DFT (PBEsol) run on Nb2S5 (Fdd2) (remark: without LO-TO splitting) finished: top zone-centre optical mode = 481 cm⁻¹
DFT (r2SCAN) run on SrPtTeO6 (P312), -3% biaxial strain in the (0001) plane (remark: without LO-TO splitting) finished: top zone-centre optical mode = 691 cm⁻¹
DFT (r2SCAN) run on Al4NSb3 (I-42m), +3% uniaxial strain along [110] (remark: without LO-TO splitting) finished: top zone-centre optical mode = 552 cm⁻¹
DFT (PBEsol) run on CsGeSbI6 (P312), at 1 GPa (remark: without LO-TO splitting) finished: top zone-centre optical mode = 169 cm⁻¹
DFT (r2SCAN) run on chalcostibite copper antimony disulphide (Pnma), +2.4% biaxial strain in the (100) plane (remark: without LO-TO splitting) finished: top zone-centre optical mode = 336 cm⁻¹; vs experiment: CuSbS2 (orthorhombic chalcostibite, Pnma): highest zone-centre phonon 332 cm⁻¹ (film, Raman spectroscopy)
r²SCAN+D3(BJ)-ATM run on Sn2HfS3Se3 (P3m1) (remark: without LO-TO splitting) finished: top zone-centre optical mode = 333 cm⁻¹
PET-OMat-S (machine-learned potential) run on Mo2Cr3Fe (R-3m), -1.5% uniaxial strain along [11-20] (remark: without LO-TO splitting) finished: top zone-centre optical mode = 379 cm⁻¹
SevenNet-l3i5 (machine-learned potential) run on TiPtCu2 (P4/mmm) (remark: without LO-TO splitting) finished: top zone-centre optical mode = 160 cm⁻¹
hybrid DFT (HSE06) run on YNiHgGe2 (I-4m2), +1.5% biaxial strain in the (001) plane (remark: without LO-TO splitting) finished: top zone-centre optical mode = 280 cm⁻¹
PET-OMAD-S (machine-learned potential) run on Ga3BP4 (Pmm2) (remark: without LO-TO splitting) finished: top zone-centre optical mode = 649 cm⁻¹
DFT (r2SCAN) run on FrInO2 (I-42d), +2% uniaxial strain along [100] (remark: without LO-TO splitting) finished: top zone-centre optical mode = 682 cm⁻¹
MACE-MPA-0 (machine-learned potential) run on Ti3HfAl8 (P3m1) (remark: without LO-TO splitting) finished: top zone-centre optical mode = 483 cm⁻¹
DFT (r2SCAN) run on Cr6AlGaN2 (Fm-3m) (remark: without LO-TO splitting) finished: top zone-centre optical mode = 725 cm⁻¹
PET-OMat-S (machine-learned potential) run on CdZn2Te3 (C2221) (remark: without LO-TO splitting) finished: top zone-centre optical mode = 174 cm⁻¹
GFN1-xTB (tight binding) run on Ga2Al2BP5 (R3m) (remark: without LO-TO splitting) finished: top zone-centre optical mode = 650 cm⁻¹
DFT (PBEsol) run on SrMgSn (Pnma) (remark: without LO-TO splitting) finished: top zone-centre optical mode = 230 cm⁻¹
MACE-MPA-0 (machine-learned potential) run on RuAsTe (P21/c) (remark: without LO-TO splitting) finished: top zone-centre optical mode = 275 cm⁻¹
DFT (PBEsol) run on HfAgGa (P-6m2), on the lattice of HfPdGa (remark: without LO-TO splitting) finished: top zone-centre optical mode = 243 cm⁻¹
hybrid DFT (HSE06) run on Co2PtPdSi2 (P4mm), +1.5% uniaxial strain along [110] (remark: without LO-TO splitting) finished: top zone-centre optical mode = 445 cm⁻¹
DFT (r2SCAN) run on Al3NAs2 (P3m1) (remark: without LO-TO splitting) finished: top zone-centre optical mode = 682 cm⁻¹
AM05 run on beta-cobalt monoaluminide, +3% biaxial strain in the (111) plane (remark: without LO-TO splitting) finished: top zone-centre optical mode = 358 cm⁻¹
DFT (PBEsol) run on LiCuSc2Se4 (I-42m), +5.4% shear strain between [100] and [001] (remark: without LO-TO splitting) finished: top zone-centre optical mode = 324 cm⁻¹
rVV10 run on Cu2SnSiO6 (Pmm2), on the lattice of Cu2SnGeO6 (remark: without LO-TO splitting) finished: top zone-centre optical mode = 854 cm⁻¹
DFT (r2SCAN) run on Ge2Pb5C (Pmm2) (remark: without LO-TO splitting) finished: top zone-centre optical mode = 651 cm⁻¹
MACE-MPA-0 (machine-learned potential) run on K2YO6I (Fm-3m), +2% biaxial strain in the (001) plane (remark: without LO-TO splitting) finished: top zone-centre optical mode = 681 cm⁻¹
DFT (PBEsol) run on cubic zinc telluride, +1.5% biaxial strain in the (111) plane (remark: without LO-TO splitting) finished: top zone-centre optical mode = 178 cm⁻¹; vs experiment: unstrained ZnTe (zinc blende, F-43m): highest zone-centre phonon 177 cm⁻¹ (single crystal, 300 K, off-resonance Raman)
rev-vdW-DF2 run on wurtzite indium mononitride (P63mc), +4.5% shear strain between [1-100] and [0001] (remark: without LO-TO splitting) finished: top zone-centre optical mode = 557 cm⁻¹; vs experiment: InN (F-43m): highest zone-centre phonon 457 cm⁻¹ (film, Raman scattering)
DFT (r2SCAN) run on KOsF6 (potassium hexafluoroosmate(V)) (R-3m) (remark: without LO-TO splitting) finished: top zone-centre optical mode = 682 cm⁻¹
GFN1-xTB (tight binding) run on BeSe (beryllium selenide) (P4/nmm), -1% uniaxial strain along [100] (remark: without LO-TO splitting) finished: top zone-centre optical mode = 509 cm⁻¹; vs experiment: BeSe (F-43m): highest zone-centre phonon 501 cm⁻¹ (film, Raman scattering)
hybrid DFT (HSE06) run on LuCuSi (P63mc), +3% biaxial strain in the (0001) plane (remark: without LO-TO splitting) finished: top zone-centre optical mode = 283 cm⁻¹
DFT (PBEsol) run on Ti3NbPd8 (C2/m) (remark: without LO-TO splitting) finished: top zone-centre optical mode = 277 cm⁻¹
hybrid DFT (HSE06) run on MgZrPtAg (F-43m) (remark: without LO-TO splitting) finished: top zone-centre optical mode = 254 cm⁻¹